DFT results

When C2 Si1 Ti1 (P-4m2) (+1.6% strain applied along the [100] axis) is calculated with DFT (r2SCAN), the atomic volume is 12 Å3/atom. We ran DFT (r2SCAN) on Li2 Mg1 Se4 Sn1 (I-4) and found that its atomic volume is 26 Å3/atom. When As3 Ga1 In3 Sb1 (R3m) is calculated with LC-ωPBE+SOC, the atomic volume is 27 Å3/atom. We ran DFT-PBEsol on NaLiAgP (F-43m) and found that its atomic volume is 16 Å3/atom. When platinum monoboride (PtB) (I4/mmm) is calculated with MS-B86bl, the atomic volume is 14 Å3/atom. Experiment gives PtB (P63/mmc) a volume of 9.91 Å³/atom (diffraction). We ran DFT (r2SCAN) on high-pressure clinoenstatite (magnesium metasilicate) (C2/c) ((001) biaxial strain, ε = -0.75%) and found that its atomic volume is 10 Å3/atom. Experiment gives unstrained MgSiO3 (Pbca) a volume of 10.42 Å³/atom (diffraction). When Ag1 Sc1 Te2 (P-421m) is calculated with MS-B86bl, the atomic volume is 27 Å3/atom. When Ba1 Ca1 Mg1 (Imma) is calculated with PET-MAD-S 1.6 (machine-learned potential), the atomic volume is 42 Å3/atom. We ran DFT-PBEsol on beta-cristobalite silica (I-42d) ((110) biaxial strain, ε = +4.5%) and found that its atomic volume is 16 Å3/atom. When unstrained SiO2 (P3121) is measured, the volume is 12.62 Å³/atom (diffraction). We ran SG4 on C4 Hf1 Si2 W1 (P3m1) and found that its atomic volume is 12 Å3/atom. We ran rMS-RPBEl on alpha-rhombohedral boron and found that its atomic volume is 7 Å3/atom. Measurements on it find a volume of 7.32 Å³/atom (diffraction). When As1 S3 Zn1 (C2/m) ((001) biaxial strain, ε = +1%) is calculated with PET-MAD-S 1.6+D3(BJ) (machine-learned potential), the atomic volume is 21 Å3/atom.